Simulation summary

crystal & symmetry & system & experiment & theory & remark & heat of formation [eV/atom] \\
\hline
trigonal W$_{2}$MoTa$_{3}$N$_{6}$ & No. 143 & - & - & PET-OMat-S (machine-learned potential) & - & -0.78 \\
orthorhombic AlInZnO$_{4}$ & No. 74 & - & - & LDA & - & -2.28 \\
orthorhombic Ir$_{3}$RuO$_{8}$ & No. 65 & - & - & LDA & doubtful: it includes the strain energy of another functional's geometry & -1.25 \\
hexagonal cesium nickel trichloride & No. 194 & - & - & LDA & doubtful: it includes the strain energy of another functional's geometry & -1.39 \\
rhombohedral ordered In$_{0.5}$Al$_{0.5}$Bi & No. 166 & - & - & PET-OMat-S (machine-learned potential) & - & 0.14 \\
monoclinic RbCsH$_{4}$P$_{2}$O$_{8}$ & No. 6 & - & - & AM05 & - & -1.89 \\
monoclinic Ag$_{3}$Au & No. 12 & - & - & LDA & - & -0.03 \\
cubic PdTeSe & No. 198 & - & - & PBEsol & - & -0.32 \\
orthorhombic sodium magnesium fluoride & No. 63 & - & NaMgF3 (Pnma): formation enthalpy -1702 kJ/mol (powder, 298 K, precipitation calorimetry) & PBEsol+D3(BJ) & doubtful: it includes the strain energy of another functional's geometry & -3.25 \\
monoclinic Ni$_{2}$BaAs$_{2}$ & No. 12 & - & - & PBEsol & - & -0.68 \\
PbSnO2 & P4mm & sheet, 1 layer & - & rev-vdW-DF2 & - & -1.26 \\
In$_{4}$GaAlAs$_{5}$P & Cm & - & - & PET-OMAD-S (machine-learned potential) & - & -0.24 \\
monoclinic ordered Ge$_{2.5}$Si$_{1.5}$C & No. 8 & - & - & LDA & doubtful: it includes the strain energy of another functional's geometry & 0.36 \\
CoI2 & P-3m1 & - & formation enthalpy -21 kcal/mol (CdI2 type, 298 K) & MACE-MPA-0 (machine-learned potential) & doubtful: it includes the strain energy of another functional's geometry & -0.14 \\
monoclinic Ge$_{3}$Sb$_{2}$Se$_{2}$STe$_{3}$ & No. 8 & - & - & LDA & doubtful: it includes the strain energy of another functional's geometry & -0.08 \\
orthorhombic ZnRuB$_{4}$ & No. 25 & - & - & PET-OMat-S (machine-learned potential) & - & 0.22 \\
hexagonal Mo$_{3}$TiC$_{4}$ & No. 187 & - & - & r2SCAN & doubtful: it includes the strain energy of another functional's geometry & -0.11 \\
Mg2Li3NiIn2 & P-4m2 & - & - & PBEsol & - & -0.25 \\
thiospinel Rh$_{2}$NiS$_{4}$ & - & - & - & LDA & doubtful: it includes the strain energy of another functional's geometry & -0.64 \\
cubic ReSTe & No. 216 & - & - & LDA & doubtful: it includes the strain energy of another functional's geometry & -0.46 \\
triclinic MgGe$_{2}$O$_{5}$ & No. 2 & - & - & r2SCAN & - & -2.16 \\
chalcopyrite copper aluminum telluride & - & - & - & RPBE & doubtful: it includes the strain energy of another functional's geometry & -0.36 \\
monoclinic Na$_{4}$B$_{2}$O$_{5}$ & No. 15 & - & - & MACE-MPA-0 (machine-learned potential) & - & -2.21 \\
orthorhombic Ni$_{3}$Co$_{2}$Gd & No. 65 & - & - & r2SCAN & not the ground state; doubtful: it includes the strain energy of another functional's geometry & -0.17 \\
thortveitite (scandium disilicate) & No. 12 & - & - & SevenNet-0+D3(BJ) (machine-learned potential) & - & -3.27 \\
monoclinic Cr$_{3}$Ag$_{3}$SeS$_{2}$Te$_{3}$ & No. 8 & - & - & PET-OMat-S (machine-learned potential) & - & -0.26 \\
monoclinic Ag$_{2}$Pd & No. 12 & - & - & MACE-MPA-0 (machine-learned potential) & - & -0.05 \\
HfSnSe2S2 & P1 & - & - & PBEsol & - & -0.80 \\
monoclinic SnPb$_{4}$MgS$_{6}$ & No. 10 & - & - & PET-OMAD-S (machine-learned potential) & - & -0.67 \\
hexagonal molybdenum mononitride & No. 194 & - & MoN (phase not stated): formation enthalpy -70 kJ/mol & r2SCAN & doubtful: it includes the strain energy of another functional's geometry & -0.50 \\
hexagonal InAlSr$_{6}$N$_{6}$ & No. 174 & - & - & r2SCAN & doubtful: it includes the strain energy of another functional's geometry & -0.81 \\
monoclinic ordered Co$_{2}$As$_{0.75}$P$_{0.25}$ & No. 6 & - & - & PET-OMat-S (machine-learned potential) & - & -0.23 \\